Simulation summary

crystal; space group; case; functional; remark; result; experiment
β′-AgZn; Pm-3m; -; PBEsol; -; "density 9.493 g/cm³; mean distance to the nearest neighbour 2.700 Å; lattice constant a 3.118 Å; mean distance from the Ag site to its 8 nearest neighbours 2.700 Å"; a = 3.15 Å (β, CsCl type)
FeNiP2Br2; Pm; -3.6% biaxial strain in the (001) plane, other dimensions held; LDA; -; density of states within about 0.2 eV of the Fermi level 0.543 states/eV per atom; -
Al3GaAs4 (aluminum gallium arsenide); P3m1; -; PBEsol; -; calculated smallest direct gap 1.063 eV; Ga0.25Al0.75As (alloy, F-43m): smallest direct gap = 2.42 eV (300 K, Schottky barrier photoresponse)
Sc2In2AlN5 (scandium indium aluminum nitride); R3m; -; PBEsol; -; calculated band gap 1.71 eV; -
geikielite (MgTiO3); R-3; -; rigid-ion Morse (force field); -; volume 10.6 Å³ per atom; volume = 10.25 Å³/atom (diffraction)
SnCdSeTe; Pm; using the SnGeSeTe cell parameters; PBEsol; -; "mean distance to the nearest neighbour 2.822 Å; mean distance from the Cd site to its 4 nearest neighbours 2.877 Å"; -
rock salt AgCl; -; +1% (001) biaxial strain; GFN1-xTB (tight binding); -; "energy relative to the unstrained cell 1.449 meV/atom; mean in-plane stress, positive in tension 1.034 GPa"; -
Ti3MoSi8 (titanium molybdenum silicide); Amm2; -; r2SCAN; -; volume 14.1 Å³ per atom; -
Ga3AlN4; Pm; -; PBEsol; -; "lattice constant a 5.143 Å; lattice constant b 3.165 Å; lattice constant c 5.479 Å; density 5.440 g/cm³; mean distance to the nearest neighbour 1.919 Å; β of the conventional cell 90.04 °"; -
MgZnO2 (magnesium zinc oxide); R-3m; -; LDA; doubtful: it includes the strain energy of another functional's geometry; energy relative to the Pmn21 structure -14.56 meV/atom; -
Bi5SbSe4Te5; Cm; +1.2% biaxial strain in the (001) plane; SevenNet-l3i5+D3(BJ) (machine-learned potential); -; "energy relative to the unstrained cell 1.362 meV/atom; mean in-plane stress, positive in tension 0.583 GPa"; -
intermetallic Fe2Pt3Ni3; Cmmm; -; WC; -; "density of states within about 0.2 eV of the Fermi level 0.824 states/eV per atom; spin polarisation near the Fermi level -54.19 %; largest spin moment on one atom 3.052 μB"; -
Sc2InAlO6 (scandium indium aluminum oxide); R3; R3 ordering, 100% unlike pairs; PBE; doubtful: it includes the strain energy of another functional's geometry; energy relative to the R3 order with 46% unlike pairs 6.419 meV/atom; -
AuBiNF; P3m1; -; GW (G0W0 from PBE); -; calculated smallest direct gap 1.218 eV; -
CdZn3S4; P-43m; -; LDA; -; volume 20.2 Å³ per atom; -
Hf2TiSiO8; I-4m2; sheared by +1.2% between the [110] and [001] axes; PBEsol; -; static permittivity 16.6; -